PBEsol predicts that hcp Ni (P6₃/mmc) has a density of states N(E) averaged over approximately EF ± 0.2 eV of 1.998 states/eV per atom, a Fermi-surface average of vF of 1.970 10⁵ m/s, a spin polarization near EF of -83.21 % and a largest atomic spin magnetic moment of 0.643 μ_B. In experiments on Ni (Fm-3m), the ordered moment is 0.62 μB (for Ni, neutron scattering).
LDA predicts that monoclinic RuNi (P2/m) has a density of states N(E) averaged over approximately EF ± 0.2 eV of 1.348 states/eV per atom.
r²SCAN predicts that L12 TaCo3 (Pm-3m) has a density of states N(E) averaged over approximately EF ± 0.2 eV of 0.814 states/eV per atom and a Fermi-surface average of vF of 2.841 10⁵ m/s.
rev-vdW-DF2 predicts that ReWTe4 (P-6m2) has a density of states N(E) averaged over approximately EF ± 0.2 eV of 0.575 states/eV per atom.
PBEsol gives trigonal PbGe₇ (P3m1) a density of states N(E) averaged over approximately EF ± 0.2 eV of 0.127 states/eV per atom.
PW91 gives tetragonal Cu₂MnGaSe₄ (I4̄) ((001) in-plane biaxial strain of +1.6%) a density of states N(E) averaged over approximately EF ± 0.2 eV of 0.354 states/eV per atom, a spin polarization near EF of 99.13 % and a largest atomic spin magnetic moment of 3.852 μ_B.
PBEsol gives Co4Ni3Cu (Pmmm) a density of states N(E) averaged over approximately EF ± 0.2 eV of 1.136 states/eV per atom, a spin polarization near EF of -72.44 % and a largest atomic spin magnetic moment of 1.692 μ_B.
LDA gives B2 ZrRu (Pm3̄m) a density of states N(E) averaged over approximately EF ± 0.2 eV of 0.306 states/eV per atom.
PBE gives rhombohedral TiCu (R3̄m) a density of states N(E) averaged over approximately EF ± 0.2 eV of 1.236 states/eV per atom and a Fermi-surface average of vF of 3.215 10⁵ m/s.
LDA gives tetragonal FePdNi₆ (P4/mmm) a density of states N(E) averaged over approximately EF ± 0.2 eV of 1.196 states/eV per atom, a spin polarization near EF of -66.77 % and a largest atomic spin magnetic moment of 2.802 μ_B.
PBE gives monoclinic HfCo₂NiSi₄ (Pm) (at the lattice parameters of HfCo₂PdSi₄) a density of states N(E) averaged over approximately EF ± 0.2 eV of 0.495 states/eV per atom, a largest atomic spin magnetic moment of 0.107 μ_B and a spin polarization near EF of -6.24 %.
PBEsol gives rhombohedral Cr₃VSi₄ (R3) a density of states N(E) averaged over approximately EF ± 0.2 eV of 0.911 states/eV per atom.
PBEsol gives HfTiMo2 (P2/m) (at 3 GPa) a density of states N(E) averaged over approximately EF ± 0.2 eV of 1.076 states/eV per atom.
PBE predicts that L12 FePt₃ (remark: not the ground state) has a density of states N(E) averaged over approximately EF ± 0.2 eV of 1.091 states/eV per atom, a Fermi-surface average of vF of 3.248 10⁵ m/s, a spin polarization near EF of -35.14 % and a largest atomic spin magnetic moment of 3.167 μ_B. Experimentally, it has an ordered moment of 3.3 μB (for Fe).
PBE predicts that rhombohedral Pd₃Cu₃Sn₂ (R3̄m) (at the lattice parameters of Ni₃Cu₃Sn₂) has a density of states N(E) averaged over approximately EF ± 0.2 eV of 0.286 states/eV per atom.
PBE predicts that hexagonal HfRhGe (P6̄2m) (under an applied pressure of 2 GPa) has a density of states N(E) averaged over approximately EF ± 0.2 eV of 0.649 states/eV per atom.